Compound; Symmetry; System; Theory; Remark; Result; observed
rock-salt BaTe; Fm-3m; -; GW (G₀W₀@PBE); -; calculated E_gap 2.52 eV; -
AlCu; P4/mmm; -; PBEsol; -; incompressibility 123 GPa; -
B1 caesium iodide; -; -; revTPSS; -; "Poisson's ratio (Hill) 0.289; polycrystalline longitudinal sound velocity 1.935 km s⁻¹; S-wave velocity of the polycrystalline material 1.055 km s⁻¹; elastic Debye temperature θD 89.23 K"; "CsI (CsCl structure, Pm-3m): longitudinal speed of sound 2.212 km/s (polycrystal, derived from elastic constants and density, VRH average), transverse speed of sound 1.267 km/s (polycrystal, derived from elastic constants and density, VRH average); CsI (CsCl type, Pm-3m): Poisson's ratio 0.258 (298 K, Hill average of measured single-crystal constants, ultrasonic pulse); CsI (Pm-3m): Debye temperature 102 K (from measurements near half the Debye temperature)"
B6P (boron subphosphide); R-3m; ε_biax = -1.2% in the (0001) plane; vdW-DF-C09; -; calculated E_gap 2.52 eV; unstrained B6P (R-3m): band gap 3.3 eV (300 K, indirect)
zinc-blende CdS; F-43m; -; PBEsol; -; "S-wave velocity of the polycrystalline material 1.899 km s⁻¹; elastic Debye temperature θD 218.9 K"; "CdS (P63mc): Debye temperature 215 K (from elastic constants, low-temperature limit, T = 0); CdS (wurtzite, P63mc): transverse speed of sound 1.84 km/s"
HfNbC2; P4/mmm; -; r2SCAN; -; cell volume per atom 11.8 Å^3/atom; -
W2GeSi3; P4mm; -; r2SCAN; -; "phonon-limited basal-plane resistivity at 300 K 14.21 micro-ohm cm; phonon resistivity ρph parallel to c at T = 300 K 9.651 micro-ohm cm; dimensionless electron–phonon coupling λel-ph 0.087; electronic mean free path at T = 300 K 43.53 nm"; -
CdSe (cadmium(II) selenide); P6_3/mmc; -; rSCAN; -; total energy per atom referenced to the zinc-blende (B3) structure 143.9 meV/atom; -
CaAuSb; F-43m; -; HSE06; -; calculated E_gap 0.00 eV; -
GaAlPSb; Pmm2; -2.4% axial strain in the [010] direction; PBEsol; -; "arithmetic mean of the Voigt and Reuss shear moduli 37.29 GPa; aggregate Young's modulus Y (VRH) 94.96 GPa; strain energy 4.838 meV/atom; uniaxial stress σ (positive in tension) -2.642 GPa; Poisson's ratio (Hill) 0.273; polycrystalline longitudinal sound velocity 5.261 km s⁻¹"; -
AlN (aluminium nitride); -; -; PBE; -; cell volume per atom 10.7 Å^3/atom; volume 10.43 Å³/atom (diffraction)
antiperovskite Ca3NGe; -; -; PBEsol; without LO-TO splitting; highest optical phonon frequency at Γ 348 cm⁻¹; -